DFT results

## Tb2V6MnAu in P4mm
DFT-PBE results
a: 3.872 Å
length of lattice vector c: 11.71 Å

## tetragonal CNNbTa in P4/mmm, no. 123, biaxial ε∥ = +1.2%, (100) plane
PET-MAD-S 1.6 (machine-learned potential) results
strain energy Es: 4.150 meV/atom
average in-plane stress (tensile positive): 4.846 GPa

## SnSi9 in I-4
DFT-r2SCAN results
calculated Eg^dir: 1.432 eV

## tetragonal zirconium titanate in P-4m2, no. 115, under 2.5 GPa
r²SCAN0 results
calculated Eg^dir: 5.051 eV
measured: ZrTiO4 (alloy, Pbcn) at ambient pressure: band gap 3.65 eV (diffuse reflectance at room temperature)